Formula, Space group, System, Method, Remark, Result, experiment
AuCu3-type ScIn₃, Pm3̄m, -, DFT-r2SCAN, -, bulk modulus K 64 GPa, -
InGaAlP3, P3m1, -, DFT-PBEsol, -, lowest zone-centre optic mode frequency (negative when imaginary) 56.98 1/cm, -
CdMgBr₂I₂, Pmm2, under +3.6% shear between [010] and [001], DFT (LDA), -, calculated band gap 2.0 eV, -
cubic SrTiO₃, -, ε_biax = +1.6% in the (110) plane, DFT-PBEsol, -, lowest zone-centre optic mode frequency (negative when imaginary) -167.4 1/cm, -
ordered GaP₀.₅As₀.₅, P3m1, "(0001) in-plane biaxial strain of +3%, no out-of-plane cell relaxation", DFT (LDA), -, calculated Eg (direct) 0.424 eV, "GaP0.5As0.5 (alloy, F-43m): smallest direct gap = 2.04 eV (polycrystal, 1e+17 carriers per cm³, 300 K, electroreflectance)"
ordered Ga₀.₅Al₀.₅, R3̄m, -, PET-OMAD-S (machine-learned potential), -, volume per atom 17 Å³ per atom, -
hexagonal close-packed Zn, -, "(112̄0) in-plane biaxial strain of +2.25%, no out-of-plane cell relaxation", vdW-DF, without LO-TO splitting, highest optical phonon frequency at Γ 146 1/cm, "unstrained Zn (hcp, P63/mmc): highest zone-centre phonon = 4.57 THz, or 152 cm⁻¹ (80 K, Γ3+ mode)"
anti-K2NiF4-type Ca₄Sb₂O, -, -, DFT-PBE, -, volume per atom 26 Å³ per atom, volume = 25.53 Å³/atom (diffraction)
cubic CsPbF₃, Pm3̄m, -, PBE+D3(BJ), -, polycrystalline shear modulus in the Voigt-Reuss-Hill approximation 17.83 GPa; Young's modulus (Voigt–Reuss–Hill average) 46.70 GPa; C11 86.11 GPa; C12 18.30 GPa; C44 11.25 GPa, -
GaAlAsSb, R3m, -, SevenNet-l3i5 (machine-learned potential), -, bulk modulus K 51 GPa, -
ordered Ge₀.₇₅Si₀.₂₅O₂, Cmmm, ε_biax = +3% in the (001) plane, HSE06@PBE, -, calculated Eg (direct) 3.851 eV, -
Li₂TeO₃, Cc, ε_biax = +1% in the (100) plane, mBJ, doubtful, orientationally averaged effective hole mass (harmonic average) 2.453 m_0, -